- tetragonal AgCuAl2Te4 (I-42m): r2SCAN incompressibility 53 GPa
- rhombohedral RbCrC2O6 (R-3), neutral native C interstitial, 40-atom cell: LDA+U total magnetization of the cell 12 μB, largest single-site spin moment (m_max) 2.926 μB
- Ta3Nb2N5 (P-6m2), neutral N interstitial, 40-atom cell, from the pure elements: PBEsol ΔEf 4.30 eV
- Ti3Au5 (P4/mmm), (110) surface, 4.8 Å film: HSE06 density of states N(E) averaged over approximately EF ± 0.2 eV 0.426 states/eV per atom, spin polarisation of the electronic states near the Fermi level -13.12 %, largest single-site spin moment (m_max) 1.309 μB
- monoclinic DyNbO4(010) surface, 10.9 Å film: HSE06 (remark: doubtful: the k-points may have missed a band edge, or a crossing of bands) EA 3.20 eV
- tetragonal Fe6Co4PtNi (P4mm): r2SCAN density of states N(E) averaged over approximately EF ± 0.4 eV 0.582 states/eV per atom, spin polarisation of the electronic states near the Fermi level -54.88 %, largest single-site spin moment (m_max) 3.272 μB
- hexagonal Mg2Cu3P (P6_3/mmc), C dopant on a P site, 1 in 6: r2SCAN lattice constant a 4.953 angstrom, c-axis length 7.656 angstrom, average distance from the dopant site to its 6 nearest neighbors 2.247 angstrom, atomic volume change ΔΩ/Ω0 -1.964 %
- monoclinic Cd4Hg3Se3Te4 (Cm), neutral Cd vacancy defect (site 3 of 4), 42-atom cell, from the pure elements: MACE-MPA-0 (machine-learned potential) ΔEf 2.11 eV
- Ba3SrZr2S4Te4 (Amm2): HSE06 calculated band gap Eg 0.60 eV
- GdNbO4 (C2/c), (010) surface, 11.0 Å film: r2SCAN magnetic moment per atom 1.17 μB/atom
- A15 Nb3Al (Pm-3n): HSE06 (remark: doubtful: it includes the strain energy of another functional's geometry) formation energy -0.25 eV atom⁻¹ [experiment: formation enthalpy -77 kJ/mol (powder, 298 K, Knudsen effusion vapour pressure)]
- chalcopyrite CuGaTe2 (I-42d), Au dopant on a Ga site, 1 in 8: r2SCAN lattice constant a 6.012 angstrom, c-axis length 12.10 angstrom, average distance from the dopant site to its 4 nearest neighbors 2.697 angstrom, atomic volume change ΔΩ/Ω0 -0.044 %
- orthorhombic Zr2CuAg3Si4 (C222): PET-OMAD-S (machine-learned potential) incompressibility 134 GPa
- monoclinic MgLa2RhO6 (P2_1/c): r2SCAN magnetic moment per atom 0.10 μB/atom
- chalcopyrite CuBS2, Pb dopant on a Cu site, 25% Pb: HSE06 calculated widest gap in the density of states around EF 1.058 eV, calculated E_gap (HOMO-LUMO) 0.000 eV [experiment: CuBS2 (I-42d): optical gap 3.61 eV (at an unstated temperature, by diffuse reflectance, on a powder)]
- scheelite LuVO4, Ge dopant on a vanadium site, 1 in 4: r2SCAN calculated widest gap in the density of states around EF 2.770 eV, calculated E_gap (HOMO-LUMO) 0.000 eV [experiment: undoped LuVO4 (I41/amd): band gap 3.79 eV (normal-incidence reflectance maximum)]